| Formula | Symmetry | Case | Theory | Result | experiment |
|---|---|---|---|---|---|
| Bi1 Ca1 Te4 | P-3m1, no. 164 | temperature: 300 | Boltzmann equation in PET-MAD, on a structure that the potential relaxed and DFT didn't | direction-averaged lattice thermal conductivity at room temperature from the phonon BTE with a machine-learning interatomic potential 1.34 W/(m·K); largest eigenvalue of the κ_l tensor at room temperature (MLIP + BTE) 1.84 W/(m·K); lowest directional lattice thermal conductivity at room temperature from the Boltzmann transport equation with a machine-learning interatomic potential 0.35 W/(m·K); lattice thermal conductivity anisotropy ratio κ_max/κ_min at room temperature (BTE, machine-learned potential) 5.27; average isotopically pure lattice thermal conductivity at room temperature (BTE, machine-learning potential) 1.36 W/(m·K); average phonon broadening relative to mode frequency at room temperature from the BTE with a machine-learning force field 3.44 % | - |
| Be1 K2 Na2 P2 | C2/m, no. 12 | temperature: 300 | Boltzmann equation in PET-MAD, on a structure that the potential relaxed and DFT didn't | direction-averaged lattice thermal conductivity at room temperature from the phonon BTE with a machine-learning interatomic potential 1.98 W/(m·K); largest eigenvalue of the κ_l tensor at room temperature (MLIP + BTE) 2.21 W/(m·K); lowest directional lattice thermal conductivity at room temperature from the Boltzmann transport equation with a machine-learning interatomic potential 1.59 W/(m·K); lattice thermal conductivity anisotropy ratio κ_max/κ_min at room temperature (BTE, machine-learned potential) 1.40; average isotopically pure lattice thermal conductivity at room temperature (BTE, machine-learning potential) 1.99 W/(m·K); average phonon broadening relative to mode frequency at room temperature from the BTE with a machine-learning force field 3.40 % | - |
| Bi1 Cu1 Sr1 Te3 | Pnma, no. 62 | temperature: 300 | Boltzmann equation in PET-MAD, on a structure that the potential relaxed and DFT didn't | direction-averaged lattice thermal conductivity at room temperature from the phonon BTE with a machine-learning interatomic potential 0.66 W/(m·K); largest eigenvalue of the κ_l tensor at room temperature (MLIP + BTE) 1.01 W/(m·K); lowest directional lattice thermal conductivity at room temperature from the Boltzmann transport equation with a machine-learning interatomic potential 0.44 W/(m·K); lattice thermal conductivity anisotropy ratio κ_max/κ_min at room temperature (BTE, machine-learned potential) 2.28; average isotopically pure lattice thermal conductivity at room temperature (BTE, machine-learning potential) 0.66 W/(m·K); average phonon broadening relative to mode frequency at room temperature from the BTE with a machine-learning force field 4.42 % | - |
| MgZn2O3 | Cmc21 | temperature: 300 | Boltzmann equation in PET-MAD, on a structure that the potential relaxed and DFT didn't | direction-averaged lattice thermal conductivity at room temperature from the phonon BTE with a machine-learning interatomic potential 26.31 W/(m·K); largest eigenvalue of the κ_l tensor at room temperature (MLIP + BTE) 30.45 W/(m·K); lowest directional lattice thermal conductivity at room temperature from the Boltzmann transport equation with a machine-learning interatomic potential 23.12 W/(m·K); lattice thermal conductivity anisotropy ratio κ_max/κ_min at room temperature (BTE, machine-learned potential) 1.32; average isotopically pure lattice thermal conductivity at room temperature (BTE, machine-learning potential) 28.19 W/(m·K); average phonon broadening relative to mode frequency at room temperature from the BTE with a machine-learning force field 0.94 % | - |
| Ga4 Ge1 O8 | C2/m, no. 12 | temperature: 300 | Boltzmann equation in PET-MAD, on a structure that the potential relaxed and DFT didn't | direction-averaged lattice thermal conductivity at room temperature from the phonon BTE with a machine-learning interatomic potential 14.33 W/(m·K); largest eigenvalue of the κ_l tensor at room temperature (MLIP + BTE) 22.11 W/(m·K); lowest directional lattice thermal conductivity at room temperature from the Boltzmann transport equation with a machine-learning interatomic potential 9.52 W/(m·K); lattice thermal conductivity anisotropy ratio κ_max/κ_min at room temperature (BTE, machine-learned potential) 2.32; average isotopically pure lattice thermal conductivity at room temperature (BTE, machine-learning potential) 14.51 W/(m·K); average phonon broadening relative to mode frequency at room temperature from the BTE with a machine-learning force field 1.42 % | - |
| Ba1 Co2 O4 | P21/m, no. 11 | temperature: 300 | Boltzmann equation in PET-MAD, on a structure that the potential relaxed and DFT didn't | direction-averaged lattice thermal conductivity at room temperature from the phonon BTE with a machine-learning interatomic potential 21.89 W/(m·K); largest eigenvalue of the κ_l tensor at room temperature (MLIP + BTE) 31.61 W/(m·K); lowest directional lattice thermal conductivity at room temperature from the Boltzmann transport equation with a machine-learning interatomic potential 5.52 W/(m·K); lattice thermal conductivity anisotropy ratio κ_max/κ_min at room temperature (BTE, machine-learned potential) 5.73; average isotopically pure lattice thermal conductivity at room temperature (BTE, machine-learning potential) 21.93 W/(m·K); average phonon broadening relative to mode frequency at room temperature from the BTE with a machine-learning force field 0.90 % | - |
| Ge1 O4 Zr1 | I41/a, no. 88 | temperature: 300, grain: 20 | Boltzmann equation in PET-MAD, on a structure that the potential relaxed and DFT didn't | direction-averaged lattice thermal conductivity at room temperature from the phonon BTE with a machine-learning interatomic potential 12.94 W/(m·K); largest eigenvalue of the κ_l tensor at room temperature (MLIP + BTE) 15.02 W/(m·K); lowest directional lattice thermal conductivity at room temperature from the Boltzmann transport equation with a machine-learning interatomic potential 8.77 W/(m·K); lattice thermal conductivity anisotropy ratio κ_max/κ_min at room temperature (BTE, machine-learned potential) 1.71; average isotopically pure lattice thermal conductivity at room temperature (BTE, machine-learning potential) 13.24 W/(m·K); average phonon broadening relative to mode frequency at room temperature from the BTE with a machine-learning force field 1.12 % | - |
| Be2 O4 Si1 | R-3, no. 148 | temperature: 300, grain: 20 | Boltzmann equation in PET-MAD, on a structure that the potential relaxed and DFT didn't | direction-averaged lattice thermal conductivity at room temperature from the phonon BTE with a machine-learning interatomic potential 59.87 W/(m·K); largest eigenvalue of the κ_l tensor at room temperature (MLIP + BTE) 81.11 W/(m·K); lowest directional lattice thermal conductivity at room temperature from the Boltzmann transport equation with a machine-learning interatomic potential 49.25 W/(m·K); lattice thermal conductivity anisotropy ratio κ_max/κ_min at room temperature (BTE, machine-learned potential) 1.65; average isotopically pure lattice thermal conductivity at room temperature (BTE, machine-learning potential) 60.39 W/(m·K); average phonon broadening relative to mode frequency at room temperature from the BTE with a machine-learning force field 0.30 % | - |
| Ge1 Ir4 La1 Sb9 Sn2 | P1, no. 1 | temperature: 300 | Boltzmann equation in PET-MAD, on a structure that the potential relaxed and DFT didn't | direction-averaged lattice thermal conductivity at room temperature from the phonon BTE with a machine-learning interatomic potential 1.95 W/(m·K); largest eigenvalue of the κ_l tensor at room temperature (MLIP + BTE) 2.08 W/(m·K); lowest directional lattice thermal conductivity at room temperature from the Boltzmann transport equation with a machine-learning interatomic potential 1.73 W/(m·K); lattice thermal conductivity anisotropy ratio κ_max/κ_min at room temperature (BTE, machine-learned potential) 1.20; average isotopically pure lattice thermal conductivity at room temperature (BTE, machine-learning potential) 1.96 W/(m·K); average phonon broadening relative to mode frequency at room temperature from the BTE with a machine-learning force field 1.12 % | - |
| As2 Be1 Si1 | P-4m2, no. 115 | temperature: 300 | Boltzmann equation in PET-MAD, on a structure that the potential relaxed and DFT didn't | direction-averaged lattice thermal conductivity at room temperature from the phonon BTE with a machine-learning interatomic potential 159.20 W/(m·K); largest eigenvalue of the κ_l tensor at room temperature (MLIP + BTE) 176.17 W/(m·K); lowest directional lattice thermal conductivity at room temperature from the Boltzmann transport equation with a machine-learning interatomic potential 125.24 W/(m·K); lattice thermal conductivity anisotropy ratio κ_max/κ_min at room temperature (BTE, machine-learned potential) 1.41; average isotopically pure lattice thermal conductivity at room temperature (BTE, machine-learning potential) 161.58 W/(m·K); average phonon broadening relative to mode frequency at room temperature from the BTE with a machine-learning force field 0.28 % | - |
| Y3Sc2Al3O12 garnet | - | temperature: 300 | Boltzmann equation in PET-MAD, on a structure that the potential relaxed and DFT didn't | direction-averaged lattice thermal conductivity at room temperature from the phonon BTE with a machine-learning interatomic potential 6.84 W/(m·K); largest eigenvalue of the κ_l tensor at room temperature (MLIP + BTE) 6.84 W/(m·K); lowest directional lattice thermal conductivity at room temperature from the Boltzmann transport equation with a machine-learning interatomic potential 6.84 W/(m·K); lattice thermal conductivity anisotropy ratio κ_max/κ_min at room temperature (BTE, machine-learned potential) 1.00; average isotopically pure lattice thermal conductivity at room temperature (BTE, machine-learning potential) 6.84 W/(m·K); average phonon broadening relative to mode frequency at room temperature from the BTE with a machine-learning force field 1.42 % | thermal conductivity 8.5 W/(m K) (garnet, 298 K, undoped) |
| HfO2 | Pca21 | temperature: 300 | Boltzmann equation in PET-OMat, on a structure that the potential relaxed and DFT didn't | direction-averaged lattice thermal conductivity at room temperature from the phonon BTE with a machine-learning interatomic potential 8.44 W/(m·K); largest eigenvalue of the κ_l tensor at room temperature (MLIP + BTE) 8.78 W/(m·K); lowest directional lattice thermal conductivity at room temperature from the Boltzmann transport equation with a machine-learning interatomic potential 8.27 W/(m·K); lattice thermal conductivity anisotropy ratio κ_max/κ_min at room temperature (BTE, machine-learned potential) 1.06; average isotopically pure lattice thermal conductivity at room temperature (BTE, machine-learning potential) 8.47 W/(m·K); average phonon broadening relative to mode frequency at room temperature from the BTE with a machine-learning force field 2.02 % | HfO2 (phase not stated): thermal conductivity 1.67 W/(m K) (311 K) |
| Al1 Mg1 Na1 P2 | P3m1, no. 156 | temperature: 300 | Boltzmann equation in PET-MAD, on a structure that the potential relaxed and DFT didn't | direction-averaged lattice thermal conductivity at room temperature from the phonon BTE with a machine-learning interatomic potential 5.25 W/(m·K); largest eigenvalue of the κ_l tensor at room temperature (MLIP + BTE) 7.03 W/(m·K); lowest directional lattice thermal conductivity at room temperature from the Boltzmann transport equation with a machine-learning interatomic potential 1.68 W/(m·K); lattice thermal conductivity anisotropy ratio κ_max/κ_min at room temperature (BTE, machine-learned potential) 4.18; average isotopically pure lattice thermal conductivity at room temperature (BTE, machine-learning potential) 5.29 W/(m·K); average phonon broadening relative to mode frequency at room temperature from the BTE with a machine-learning force field 1.67 % | - |
| ordered Sc0.25Al0.75N | R3m, no. 160 | temperature: 300, grain: 20 | Boltzmann equation in PET-MAD, on a structure that the potential relaxed and DFT didn't | direction-averaged lattice thermal conductivity at room temperature from the phonon BTE with a machine-learning interatomic potential 68.62 W/(m·K); largest eigenvalue of the κ_l tensor at room temperature (MLIP + BTE) 83.55 W/(m·K); lowest directional lattice thermal conductivity at room temperature from the Boltzmann transport equation with a machine-learning interatomic potential 38.77 W/(m·K); lattice thermal conductivity anisotropy ratio κ_max/κ_min at room temperature (BTE, machine-learned potential) 2.16; average isotopically pure lattice thermal conductivity at room temperature (BTE, machine-learning potential) 68.68 W/(m·K); average phonon broadening relative to mode frequency at room temperature from the BTE with a machine-learning force field 0.30 % | - |
| F6 Mg1 V2 | C2/m, no. 12 | temperature: 300 | Boltzmann equation in PET-OMat, on a structure that the potential relaxed and DFT didn't | direction-averaged lattice thermal conductivity at room temperature from the phonon BTE with a machine-learning interatomic potential 11.78 W/(m·K); largest eigenvalue of the κ_l tensor at room temperature (MLIP + BTE) 18.91 W/(m·K); lowest directional lattice thermal conductivity at room temperature from the Boltzmann transport equation with a machine-learning interatomic potential 6.91 W/(m·K); lattice thermal conductivity anisotropy ratio κ_max/κ_min at room temperature (BTE, machine-learned potential) 2.74; average isotopically pure lattice thermal conductivity at room temperature (BTE, machine-learning potential) 11.81 W/(m·K); average phonon broadening relative to mode frequency at room temperature from the BTE with a machine-learning force field 1.53 % | - |
| Bi5 Rh7 Se11 | R3, no. 146 | temperature: 300 | Boltzmann equation in PET-MAD, on a structure that the potential relaxed and DFT didn't | direction-averaged lattice thermal conductivity at room temperature from the phonon BTE with a machine-learning interatomic potential 5.40 W/(m·K); largest eigenvalue of the κ_l tensor at room temperature (MLIP + BTE) 5.52 W/(m·K); lowest directional lattice thermal conductivity at room temperature from the Boltzmann transport equation with a machine-learning interatomic potential 5.18 W/(m·K); lattice thermal conductivity anisotropy ratio κ_max/κ_min at room temperature (BTE, machine-learned potential) 1.07; average isotopically pure lattice thermal conductivity at room temperature (BTE, machine-learning potential) 5.45 W/(m·K); average phonon broadening relative to mode frequency at room temperature from the BTE with a machine-learning force field 0.49 % | - |
| N1 Sb1 Se2 Th1 | P21/m, no. 11 | temperature: 300 | Boltzmann equation in PET-MAD, on a structure that the potential relaxed and DFT didn't | direction-averaged lattice thermal conductivity at room temperature from the phonon BTE with a machine-learning interatomic potential 3.52 W/(m·K); largest eigenvalue of the κ_l tensor at room temperature (MLIP + BTE) 5.65 W/(m·K); lowest directional lattice thermal conductivity at room temperature from the Boltzmann transport equation with a machine-learning interatomic potential 0.56 W/(m·K); lattice thermal conductivity anisotropy ratio κ_max/κ_min at room temperature (BTE, machine-learned potential) 10.07; average isotopically pure lattice thermal conductivity at room temperature (BTE, machine-learning potential) 3.55 W/(m·K); average phonon broadening relative to mode frequency at room temperature from the BTE with a machine-learning force field 2.20 % | - |
| Mg3 O5 V1 Zn1 | R3m, no. 160 | temperature: 300 | Boltzmann equation in PET-OMat, on a structure that the potential relaxed and DFT didn't | direction-averaged lattice thermal conductivity at room temperature from the phonon BTE with a machine-learning interatomic potential 7.13 W/(m·K); largest eigenvalue of the κ_l tensor at room temperature (MLIP + BTE) 8.78 W/(m·K); lowest directional lattice thermal conductivity at room temperature from the Boltzmann transport equation with a machine-learning interatomic potential 3.82 W/(m·K); lattice thermal conductivity anisotropy ratio κ_max/κ_min at room temperature (BTE, machine-learned potential) 2.30; average isotopically pure lattice thermal conductivity at room temperature (BTE, machine-learning potential) 7.29 W/(m·K); average phonon broadening relative to mode frequency at room temperature from the BTE with a machine-learning force field 2.17 % | - |
| Al2 Mn1 O4 | Fd-3m, no. 227 | temperature: 300 | Boltzmann equation in PET-OMat, on a structure that the potential relaxed and DFT didn't | direction-averaged lattice thermal conductivity at room temperature from the phonon BTE with a machine-learning interatomic potential 13.08 W/(m·K); largest eigenvalue of the κ_l tensor at room temperature (MLIP + BTE) 13.08 W/(m·K); lowest directional lattice thermal conductivity at room temperature from the Boltzmann transport equation with a machine-learning interatomic potential 13.08 W/(m·K); lattice thermal conductivity anisotropy ratio κ_max/κ_min at room temperature (BTE, machine-learned potential) 1.00; average isotopically pure lattice thermal conductivity at room temperature (BTE, machine-learning potential) 13.09 W/(m·K); average phonon broadening relative to mode frequency at room temperature from the BTE with a machine-learning force field 1.50 % | - |
| Cs1 Cu1 O1 | Cmcm, no. 63 | temperature: 300 | Boltzmann equation in PET-MAD, on a structure that the potential relaxed and DFT didn't | direction-averaged lattice thermal conductivity at room temperature from the phonon BTE with a machine-learning interatomic potential 1.09 W/(m·K); largest eigenvalue of the κ_l tensor at room temperature (MLIP + BTE) 1.94 W/(m·K); lowest directional lattice thermal conductivity at room temperature from the Boltzmann transport equation with a machine-learning interatomic potential 0.52 W/(m·K); lattice thermal conductivity anisotropy ratio κ_max/κ_min at room temperature (BTE, machine-learned potential) 3.72; average isotopically pure lattice thermal conductivity at room temperature (BTE, machine-learning potential) 1.10 W/(m·K); average phonon broadening relative to mode frequency at room temperature from the BTE with a machine-learning force field 7.16 % | - |
| Bi1 Fe1 O3 | Pnma, no. 62 | temperature: 300 | Boltzmann equation in PET-OMat, on a structure that the potential relaxed and DFT didn't | direction-averaged lattice thermal conductivity at room temperature from the phonon BTE with a machine-learning interatomic potential 2.32 W/(m·K); average isotopically pure lattice thermal conductivity at room temperature (BTE, machine-learning potential) 2.32 W/(m·K); average phonon broadening relative to mode frequency at room temperature from the BTE with a machine-learning force field 4.46 %; wave-like tunneling fraction of κ_L at room temperature from the Boltzmann transport equation with a machine learning potential 30.02 %; 4-phonon scattering normalised by total scattering for heat-transporting modes at room temperature (phonon Boltzmann equation, MLFF) 6.5 %; Λ_50 at room temperature (phonon BTE, MLIP) 40.9 nm | Bi1 Fe1 O3 (R3c): thermal conductivity 2.17 W/(m K) (295 K, optothermal Raman thermometry) |
| CuCdAl3P2Se3 | Imm2 | temperature: 300 | Boltzmann equation in PET-MAD, on a structure that the potential relaxed and DFT didn't | direction-averaged lattice thermal conductivity at room temperature from the phonon BTE with a machine-learning interatomic potential 3.36 W/(m·K); largest eigenvalue of the κ_l tensor at room temperature (MLIP + BTE) 4.39 W/(m·K); lowest directional lattice thermal conductivity at room temperature from the Boltzmann transport equation with a machine-learning interatomic potential 1.35 W/(m·K); lattice thermal conductivity anisotropy ratio κ_max/κ_min at room temperature (BTE, machine-learned potential) 3.24; average isotopically pure lattice thermal conductivity at room temperature (BTE, machine-learning potential) 3.41 W/(m·K); average phonon broadening relative to mode frequency at room temperature from the BTE with a machine-learning force field 2.36 % | - |
| Dy2 O2 S1 | P63/mmc, no. 194 | temperature: 300 | Boltzmann equation in PET-OMat, on a structure that the potential relaxed and DFT didn't | direction-averaged lattice thermal conductivity at room temperature from the phonon BTE with a machine-learning interatomic potential 12.17 W/(m·K); largest eigenvalue of the κ_l tensor at room temperature (MLIP + BTE) 14.19 W/(m·K); lowest directional lattice thermal conductivity at room temperature from the Boltzmann transport equation with a machine-learning interatomic potential 8.11 W/(m·K); lattice thermal conductivity anisotropy ratio κ_max/κ_min at room temperature (BTE, machine-learned potential) 1.75; average isotopically pure lattice thermal conductivity at room temperature (BTE, machine-learning potential) 12.30 W/(m·K); average phonon broadening relative to mode frequency at room temperature from the BTE with a machine-learning force field 1.20 % | - |
| Ag1 In1 Se1 Te1 | Pna21, no. 33 | temperature: 300 | Boltzmann equation in PET-MAD, on a structure that the potential relaxed and DFT didn't | direction-averaged lattice thermal conductivity at room temperature from the phonon BTE with a machine-learning interatomic potential 1.08 W/(m·K); largest eigenvalue of the κ_l tensor at room temperature (MLIP + BTE) 1.22 W/(m·K); lowest directional lattice thermal conductivity at room temperature from the Boltzmann transport equation with a machine-learning interatomic potential 1.01 W/(m·K); lattice thermal conductivity anisotropy ratio κ_max/κ_min at room temperature (BTE, machine-learned potential) 1.21; average isotopically pure lattice thermal conductivity at room temperature (BTE, machine-learning potential) 1.09 W/(m·K); average phonon broadening relative to mode frequency at room temperature from the BTE with a machine-learning force field 5.51 % | - |